Computed values

tetragonal LuAu2 (space group I4/mmm) was studied in r²SCAN, where its G-modulus equals 48 GPa and its modulus of elasticity equals 127 GPa.
tetragonal Cu4Hg8Ga3NbS16 (space group I-4) was studied in r²SCAN, where its volumetric mass density equals 6.24 g/cm^3, its energy relative to the most stable decomposition products equals 73 meV/atom and its atomisation energy per atom equals 2.99 eV atom⁻¹.
Within the study of adsorption in HSE06+D4 (starting from r2SCAN's structures), the (101) surface of NbBO4 (space group I41/amd) is found to have an OH adsorption energy (HSE06+D4) of 2.22 eV.
ullmannite-type PdSbS (space group P213) was studied in r2SCAN+rVV10, where its volumetric mass density equals 7.20 g/cm^3, its energy relative to the most stable decomposition products equals -57 meV/atom, its atomisation energy per atom equals 3.90 eV atom⁻¹ and its DOS(EF) equals 0.35 per eV per atom.
tetragonal Ti4Co4Ge7(100) surface (space group I4/mmm) (spin-paired calculation) was studied in r²SCAN, where its specific surface energy equals 1.66 J/m^2.
A neutral vacancy on the tellurium sublattice in sulvanite-type copper tantalum telluride (Te-rich) was studied in r2SCAN+rVV10, where its ΔEf equals 3.92 eV.
triclinic Bi12Ta3WO28 (space group P1) was studied in r²SCAN, where its volume equals 15.0 A^3/atom.
orthorhombic Rh5PbSb3 (space group Cmcm) was studied in r²SCAN, where its net magnetic moment μ equals 0.00 μ_B/atom.
Within r²SCAN, monoclinic Ca2AgGe2 (space group C2/m) is found to have a G-modulus of 37 GPa and a modulus of elasticity of 92 GPa.
tetragonal ZrNb2(103) surface (space group I4/mmm) was studied in r²SCAN, where its specific surface energy equals 1.96 J/m^2.
trigonal Ca5Ta4O15 (space group P-3c1) was studied in r²SCAN, where its energy of the self-trapped electron level below the conduction band edge equals 1.33 eV, its EST (electron) equals 0.47 eV and its Ta-centered electron polaron level depth equals 1.33 eV.
LaPd (space group Cmcm) was studied in r²SCAN, where its volume equals 25.6 A^3/atom.
2H-tungsten(IV) selenide was studied in DD-r2SCANH with spin-orbit coupling, where its theoretical bandgap equals 1.43 eV. Experimentally, WSe2 (P63/mmc) has a band gap of 1.2 eV (2H).
Within r2SCAN+U, Sr2Ti6O13 (space group C2/m) is found to have a volume of 12.4 A^3/atom. In the lab, Sr2Ti6O13 (C2/m) shows a volume of 12.38 Å³/atom (diffraction).
Within r2SCAN+rVV10, monoclinic Ba5In2O2 (space group C2/m) is found to have a net magnetic moment μ of 0.00 μ_B/atom.
Within r2SCANh, SrCa7Nb16O32 (space group Cm) is found to have a formation energy from the elements of -2.94 eV atom⁻¹.
tetragonal HfTaSe (space group P4/nmm) was studied in r2SCAN+D4, where its formation energy from the elements equals -0.47 eV atom⁻¹.
tetragonal AgHg2AlTe4(001) surface (space group I-42m) was studied in HSE06, as a correction to r2SCAN+rVV10, where its HSE06 ionisation potential (IP) equals 5.28 eV and its depth of the HSE06 conduction band minimum below the vacuum level equals 4.31 eV.
Within r²SCAN, ThCr2Si2-type PrCo2P2 is found to have a volume of 15.4 A^3/atom.
Within r2SCAN+rVV10, PtSb15Si16Te48 (space group P1) is found to have a bulk modulus of 25 GPa.
Within r²SCAN, orthorhombic Y2Mo3O12 (space group Pbcn) is found to have a G-modulus of 16 GPa and a modulus of elasticity of 41 GPa.
trigonal CoAs2O6 (space group P-31m) was studied in r²SCAN, where its theoretical bandgap equals 1.88 eV.
Within r²SCAN, tetragonal Hf2TiO6 (space group P42/mnm) is found to have a volume of 11.8 A^3/atom.
Within r2SCAN+D4, trigonal Er2CI2 (space group P-3m1) is found to have a formation energy from the elements of -1.22 eV atom⁻¹.